Computed values

LaB₆ [Pm-3m, No. 221] was studied in PBEsol, where its lattice parameter a equals 4.131 Å, its density ρ equals 4.800 g/cc, its ⟨dNN⟩ equals 1.847 Å and its shortest interatomic contact equals 1.648 Å. Experiment gives it a = 4.16 Å (CaB6 type (D21)) and a density of 4.73 g/cm³.
Ga₃AsSb₂ [P3m1, No. 156] was studied in PBEsol, where its lattice parameter a equals 4.228 Å, its lattice parameter c equals 10.35 Å, its density ρ equals 5.466 g/cc, its ⟨dNN⟩ equals 2.553 Å and its shortest interatomic contact equals 2.466 Å.
ordered Sr₀.₅Ca₀.₅TiO₃ [P4/mmm, No. 123] was studied in PBE, where its lattice parameter a equals 3.910 Å, its lattice parameter c equals 7.816 Å, its density ρ equals 4.439 g/cc, its ⟨dNN⟩ equals 2.108 Å and its average bond length from Sr to its 12 closest atoms equals 2.785 Å.
Aluminum-site cadmium (next to 6 Al, 2 Ta and 4 Ti) in Al₂TaTi [P2/m, No. 10] (1 of 18 replaced) was studied in PBE, where its lattice parameter a equals 5.046 Å, its unit-cell parameter b equals 2.865 Å, its lattice parameter c equals 5.103 Å, its average of the 12 shortest interatomic distances from the doping site equals 2.946 Å and its change in cell volume per atom equals 0.746 %.
Cu₃PAs [Pmm2, No. 25] was studied in PBEsol, where its lattice parameter a equals 3.748 Å, its unit-cell parameter b equals 3.820 Å, its lattice parameter c equals 5.506 Å, its density ρ equals 6.246 g/cc, its ⟨dNN⟩ equals 2.299 Å and its average bond length from Cu to its 6 closest atoms equals 2.465 Å.
Gallium-site tin (next to 2 N) in Ga₂In₂NAs₃ [Pm, No. 6] (x_Sn = 12.5%) was studied in PBEsol, where its lattice parameter a equals 6.542 Å, its unit-cell parameter b equals 3.929 Å, its lattice parameter c equals 6.883 Å, its average of the 2 shortest interatomic distances from the doping site equals 2.617 Å and its change in cell volume per atom equals 1.661 %.
Within r2SCAN, Cu3Au-type Ir₃Ta is found to have a lattice parameter a of 3.905 Å. As measured, it has a = 3.886 Å (diffraction).
Within PBEsol, Zn substituting for Al in Li3Al2 [R-3m] (12.5% Zn) is found to have a lattice parameter a of 4.421 Å, a lattice parameter c of 13.92 Å, an average of the 14 shortest interatomic distances from the doping site of 2.886 Å and a change in cell volume per atom of -1.052 %.
Within PBEsol, TiAl2 [Cmcm] is found to have a lattice parameter a of 3.938 Å, a unit-cell parameter b of 12.84 Å and a lattice parameter c of 3.757 Å.
Oxygen-site arsenic (site 2 of 2) in Al₂CO [Ima2, No. 46] (1 of 8 replaced) was studied in PBE, where its lattice parameter a equals 6.456 Å, its unit-cell parameter b equals 6.395 Å, its lattice parameter c equals 9.460 Å, its average of the 4 shortest interatomic distances from the doping site equals 2.332 Å and its change in cell volume per atom equals 5.117 %.
Li₂Si [R-3m, No. 166] was studied in PBEsol, where its lattice parameter a equals 4.332 Å, its lattice parameter c equals 18.43 Å, its density ρ equals 1.396 g/cc, its ⟨dNN⟩ equals 2.509 Å and its shortest interatomic contact equals 2.278 Å. As measured, Li2Si (C2/m) has a density of 1.364 g/cm³.
Molybdenum-site manganese (site 1 of 2) in MoN [P6₃/mmc, No. 194] (x_Mn = 6.25%) was studied in PBEsol, where its lattice parameter a equals 2.827 Å, its lattice parameter c equals 11.28 Å, its average of the 6 shortest interatomic distances from the doping site equals 2.143 Å and its change in cell volume per atom equals -0.735 %.
Titanium-site hafnium in TiMg₂GeO₆ [R3, No. 146] (1 of 4 replaced) was studied in PBEsol, where its lattice parameter a equals 5.047 Å, its lattice parameter c equals 13.79 Å, its average of the 6 shortest interatomic distances from the doping site equals 2.068 Å and its change in cell volume per atom equals 1.397 %.
RuIr [P-6m2] was studied in PBEsol, where its lattice parameter a equals 2.707 Å and its lattice parameter c equals 4.319 Å.
Within PBE, Heusler GaMnCo₂ is found to have a lattice parameter a of 5.730 Å. Experimentally, it has a = 5.767 Å.
A film, in (001) orientation, of NiGe (thickness ≈ 9 Å) was studied in PBEsol, where its lattice parameter a equals 3.440 Å, its unit-cell parameter b equals 5.316 Å, its ⟨dNN⟩ equals 2.332 Å and its height difference Δz between the highest and lowest atoms equals 7.475 Å.